Task: estimate the r2SCAN meta-GGA result for ordered In$_{0.2}$Al$_{0.8}$P$_{0.8}$As$_{0.2}$ [R3m, #160].
Answer: minimum optical phonon frequency ω$_{min}$ at the Γ point (imaginary modes negative) 51.84 cm^-1, average electronic part of the relative permittivity 7.869, isotropically averaged refractive index n(λ → ∞) 2.805 and extraordinary minus ordinary refractive index 0.018

Q: What does r2SCAN+rVV10 give for CaAg2SiSTe3 [Cm]?
A: The formation energy from the elements is -0.60 eV atom⁻¹.

Task: estimate the LC-ωPBE result for RbLi2Sb [R3m].
Answer: calculated electronic band gap 4.70 eV

Task: estimate the r2SCAN meta-GGA result for ordered MgAl$_{1.5}$In$_{0.5}$O$_{4}$ [Cm, #8].
Answer: theoretical density 4.757 g/cm³, nearest-neighbor distance averaged over all atoms 1.928 Å, a-axis lattice constant 9.434 Å, lattice parameter b 2.846 Å, c 9.682 Å and angle β between the conventional lattice vectors a and c 90.81 °

Q: What does DFT (PBEsol) give for Ga$_{2}$Se$_{2}$Te [I4$_{1}$md, #109]?
A: The minimum optical phonon frequency ω$_{min}$ at the Γ point (imaginary modes negative) is 38.30 cm^-1.

Q: What does PET-OMat-S (machine-learned potential) give for MnGaGe [P4/nmm] (-3.6% biaxial strain in the (100) plane)?
A: The minimum optical phonon frequency ω$_{min}$ at the Γ point (imaginary modes negative) is 72.31 cm^-1.

Q: What does PBEsol+D3(BJ) give for Ag$_{2}$GeHgTe$_{4}$ [I$\bar{4}$2m, #121] (remark: doubtful: it includes the strain energy of another functional's geometry)?
A: The formation energy from the elements is 0.05 eV atom⁻¹.

Q: What does DFT (PBEsol) give for CdSiPBi [I212121] (+1.2% uniaxial strain along [010])?
A: The minimum optical phonon frequency ω$_{min}$ at the Γ point (imaginary modes negative) is 30.57 cm^-1.

Task: estimate the M06-SX result for InLuSe$_{2}$ [R$\bar{3}$m, #166].
Answer: calculated electronic band gap 0.91 eV

Task: estimate the r2SCAN meta-GGA result for Ag$_{2}$SrZr [P4/mmm, #123].
Answer: formation energy from the elements -0.03 eV atom⁻¹

Q: What does DFT-LDA give for KLiTe$_{2}$Zn [P3m1, #156]?
A: The hole eff. mass (directional harmonic avg.) is 0.365 m_e.

Task: estimate the rVV10 result for MoSe$_{2}$Te$_{2}$V [P3m1, #156].
Answer: calculated electronic band gap 0.00 eV

Task: estimate the HISS result for PtSeTe [P3m1, #156] (remark: doubtful: it relaxed to a cell whose proportions differ from the given one's by over 8%).
Answer: calculated electronic band gap 0.60 eV

Task: estimate the HSE06 hybrid DFT result for Al$_{2}$FeIr$_{2}$PtTi$_{2}$ [P$\bar{4}$m2, #115].
Answer: bulk modulus B 160 GPa

Q: What does DFT (PBEsol) give for CdMg$_{2}$Se$_{2}$Te [Cc, #9]?
A: The static ε$_{r}$ is 8.6.

Task: estimate the DFT (PBEsol) result for hexagonal diamond Si [P63/mmc] (+4.5% shear strain between [1-100] and [0001]) (remark: without LO-TO splitting).
Answer: highest optical phonon frequency at Γ 506 cm^-1
When unstrained Si (4-layer polytype, P63/mmc) is measured, the highest zone-centre phonon is 516 cm⁻¹ (powder, Raman at room temperature).